Simulation summary

PBEsol predicts that LaPd2Ge2 (space group No. 139) has a D(E) averaged from about 0.4 eV below to about 0.4 eV above EF of 0.567 states/eV per atom.

LDA gives a freestanding sheet of NbS2 (niobium(IV) sulfide) (bilayer, parallel stacking, S above subsurface S) a D(E) averaged from about 0.2 eV below to about 0.2 eV above EF of 0.578 states/eV per atom.

SevenNet-0 (machine-learned potential) predicts that HfZrW2N4 (space group No. 164) ((1+1) SL) has a ΔHf of -0.85 eV/atom.

HSEsol gives a freestanding sheet of SbGaSe2S a calculated Eg of 1.10 eV.

MS2 predicts that CrNiAs (space group Pmm2) has a net magnetic moment μ of 0.94 μB/atom. Experimentally, CrNiAs (P-62m) has a net moment of 0.37 μB/atom (at 4.2 K, from magnetisation, by an Arrott plot, on a polycrystal).

PBEsol gives BaFCl (space group No. 129) a ΔHf of -3.34 eV/atom.

HSEsol predicts that a sheet of BiAsSe2Te (two layers, parallel, Te over Se) has a calculated Eg of 0.75 eV.

PBE gives NaLiTa2O6 (space group R3) (remark: doubtful: it includes the strain energy of another functional's geometry) a ΔHf of -2.62 eV/atom.